Simulation summary

| Formula | Symmetry | Case | Functional | Result | lab value |
|---|---|---|---|---|---|
| Ge2 Hf1 Si1 Ti2 Zr3 | No. 38 | - | PBEsol | near-Fermi-level density of states (DOS, window half-width ≈ 0.4 eV) 0.710 states/eV per atom; GH 83.69 GPa; VRH-averaged elastic modulus E 209.4 GPa; highest Γ-point phonon frequency of the simulation cell 429.8 cm-1; mixing enthalpy with respect to P6̄2m Zr₃Ti₃Ge₂Si and P6̄2m Zr₃Hf₃Ge₂Si 6.978 meV/atom; Voigt-Reuss-Hill Poisson ratio ν_VRH 0.251 | - |
| Ge1 Hf1 O8 Si2 | No. 65 | - | r2SCAN | computed band gap 3.89 eV | - |
| Cu2 Pd1 | No. 12 | +2.4% [100] uniaxial strain | r2SCAN+D3(BJ)-ATM | average volume per atom 12.7 Å³ per atom | - |
| Pb1 Sn3 Te4 | No. 65 | - | PBEsol | GH 28.64 GPa; VRH-averaged elastic modulus E 71.23 GPa; Voigt-Reuss-Hill Poisson ratio ν_VRH 0.243; polycrystalline P-wave velocity 3.465 km s⁻¹; transverse elastic wave velocity in the polycrystal 2.018 km s⁻¹; elastic Debye temperature θD 210.6 K | - |
| La1 Pt2 Sc1 | No. 38 | - | r2SCAN | density 10.83 g/cm^3; ⟨dNN⟩ 2.870 Å; a-axis lattice constant 4.486 Å; lattice constant b 3.733 Å; unit-cell edge length c 10.51 Å; average Sc-site bond length (7 nearest neighbors) 2.955 Å | - |
| Co1 Ir3 Nb4 | No. 139 | - | MACE-MPA-0 (machine-learned potential) | incompressibility 231 GPa | - |
| silver mercuric iodide | No. 121 | - | SevenNet-l3i5 (machine-learned potential) | average volume per atom 40.8 Å³ per atom | Ag2HgI4 (I-4): volume 36.01 Å³/atom (diffraction) |
| zirconium monosulfide | No. 129 | under biaxial strain of +1.6% in the (110) plane, other dimensions fixed | HSE12s | computed band gap 0.00 eV | unstrained ZrS (NaCl type, Fm-3m): band gap 0 eV (a metal, no gap) |